{"compound": "mackinawite (FeS)", "space_group": "P4/nmm", "method": "r2SCAN+rVV10", "volume [Å³ per atom]": 18.4, "measured": "volume = 17.03 Å³/atom (298 K, diffraction)"}
{"compound": "Bi₂Hf₆Tc", "space_group": "P-62m", "method": "r2SCAN meta-GGA", "volume [Å³ per atom]": 22.0}
{"compound": "Cl₃InMn", "space_group": "Pm-3m", "method": "r2SCAN+U+rVV10", "volume [Å³ per atom]": 24.8}
{"compound": "Co₂F₇", "space_group": "C2/c", "method": "r2SCAN+U", "volume [Å³ per atom]": 13.3}
{"compound": "As₂Zr", "space_group": "Pnma", "method": "r2SCAN meta-GGA", "volume [Å³ per atom]": 19.2, "measured": "volume = 18.87 Å³/atom (diffraction)"}
{"compound": "S₄SiZn₂", "space_group": "Pmn2₁", "method": "r2SCANh", "volume [Å³ per atom]": 20.7}
{"compound": "IOSc", "space_group": "C2/m", "method": "r2SCAN+rVV10", "volume [Å³ per atom]": 22.3}
{"compound": "BaI2", "space_group": "Pnma", "method": "DFT (PBE)", "volume [Å³ per atom]": 59.4}